intermetallic MnFeCo₆ (P4/mmm), biaxially strained by +1.6% in the (110) plane, cell otherwise fixed by DFT-PBEsol (remark: doubtful) -> density of states within about 0.2 eV of the Fermi level 1.216 states/eV per atom, spin polarisation near the Fermi level -58.88 %, largest spin moment on one atom 2.609 μB, energy relative to the unstrained cell 8.222 meV/atom, mean in-plane stress, positive in tension 7.663 GPa
Nd2CuO4 (Fmmm) by DFT-PBEsol -> volume 12.4 Å³/atom [observed: Nd2CuO4 (I4/mmm): volume = 13.53 Å³/atom (diffraction)]
HfIrSi (hafnium iridium silicide) (P6̄2m) by DFT (LDA) -> density of states within about 0.2 eV of the Fermi level 0.469 states/eV per atom
Ba₃TaTi₂O₉ (barium tantalum titanium oxide) (P4/mmm), uniaxially strained by +2% along [110] by DFT-PBE (remark: doubtful) -> magnetic moment 0.04 μB/atom
Sn2GeSi5 (Cmm2) by GFN1-xTB (tight binding) -> volume 23.6 Å³/atom
ordered InP₀.₂₅As₀.₂₅Sb₀.₅ (P1) by PET-OMat-S (machine-learned potential) -> formation energy -0.15 eV/atom
Sn₂Pb₃Si₃ (tin lead silicide) (P3m1) by MACE-MPA-0 (machine-learned potential) -> volume 31.3 Å³/atom
intermetallic CoAgAl₂ (P4/mmm) by DFT-PBEsol -> volume 13.6 Å³/atom